r²SCANh predicts that CdS2O7 (P21) has an E_f of -1.43 eV/atom.
HSE predicts that CuLuSrSe3 (Cmcm) has an E_f of -1.73 eV/atom.
DFT (HSE06) predicts that post-perovskite Fe2O3 (Cmcm) has a HSE06 starting-point band gap for G0W0 of 2.30 eV.
GGA-PBE gives florenskyite (FeTiP) a magnetic moment of 0.00 Bohr magnetons per atom.
r²SCAN predicts that RuPdGa2 (Fm-3m) has a shear modulus of 64 GPa and a Young's modulus of 173 GPa.
r²SCAN predicts that HoCo3B2 (P6/mmm) has an E_f of -0.44 eV/atom.
r²SCAN gives In2NbTi (P4/mmm) an E_f of -0.17 eV/atom.
r²SCAN+U gives MnF3 (P21/c) a magnetic energy difference ΔE = E_other − EFM (lowest-energy other order) of 10 meV per magnetic atom.
r²SCANh gives Rb4BiO3I (P3m1) a volume per atom of 31.2 Å3/atom.
GGA-PBE gives SiH (P-3m1) a volume per atom of 19.9 Å3/atom. Experimentally, SiH (P-3m1) has a volume of 17.15 Å³/atom (diffraction).
r²SCAN predicts that Fe4BaNaAs4 (Cmmm) has a volume per atom of 20.6 Å3/atom.
r²SCAN predicts that Hg3K (Pm-3m) has an E_f of -0.22 eV/atom. In the lab, Hg3K (phase not stated) shows a formation enthalpy of -20 kcal/mol (298 K).